{"formula": "Ti2CN", "sg": "#166", "xc": "DFT-PBEsol", "shear modulus [GPa]": 208, "Young's modulus [GPa]": 503, "experimental value": "Ti2CN (alloy, Fm-3m): Young's modulus = 430 GPa (sound velocity)"}
{"formula": "Cu2SiSe3", "sg": "#9", "xc": "r²SCAN+rVV10", "shear modulus [GPa]": 32, "Young's modulus [GPa]": 83}
{"formula": "Gd3Mg2Si3O11N", "sg": "#82", "xc": "DFT-r2SCAN", "shear modulus [GPa]": 93, "Young's modulus [GPa]": 234}
{"formula": "Ba2PdH4", "sg": "I4/mmm", "xc": "r²SCAN+rVV10", "shear modulus [GPa]": 12, "Young's modulus [GPa]": 32}
{"formula": "Cs4NaSnWO3F9", "sg": "#160", "xc": "DFT-r2SCAN", "shear modulus [GPa]": 11, "Young's modulus [GPa]": 29}
{"formula": "HfTiTl2", "sg": "#139", "xc": "DFT-r2SCAN", "shear modulus [GPa]": 43.8, "Young's modulus [GPa]": 114}
{"formula": "InSn2S4", "sg": "#65", "xc": "DFT-r2SCAN", "shear modulus [GPa]": 27, "Young's modulus [GPa]": 69}
{"formula": "Y2Bi12GeRuO24", "sg": "#148", "xc": "DFT-r2SCAN", "shear modulus [GPa]": 30, "Young's modulus [GPa]": 78}
{"formula": "LaCo2Ge2", "sg": "I4/mmm", "xc": "DFT-PBEsol", "shear modulus [GPa]": 67, "Young's modulus [GPa]": 171}
{"formula": "Cu16Ta3Nb12WO48", "sg": "#3", "xc": "DFT-r2SCAN", "shear modulus [GPa]": 28, "Young's modulus [GPa]": 72}
{"formula": "Mn4Pt5", "sg": "#139", "xc": "DFT (LDA)", "shear modulus [GPa]": 114, "Young's modulus [GPa]": 291}
{"formula": "CuAlP2Se6", "sg": "#146", "xc": "r²SCAN+D4", "shear modulus [GPa]": 19, "Young's modulus [GPa]": 48}
{"formula": "Co18Pt6Cu3Si", "sg": "#164", "xc": "DFT-r2SCAN", "shear modulus [GPa]": 89, "Young's modulus [GPa]": 235}
{"formula": "Dy5Lu3Mg2Ir2", "sg": "#216", "xc": "DFT-r2SCAN", "shear modulus [GPa]": 25, "Young's modulus [GPa]": 65}
{"formula": "Mn5AlB6", "sg": "#47", "xc": "DFT-r2SCAN", "shear modulus [GPa]": 151, "Young's modulus [GPa]": 344}
{"formula": "Zr5O2", "sg": "#15", "xc": "DFT-r2SCAN", "shear modulus [GPa]": 78, "Young's modulus [GPa]": 200}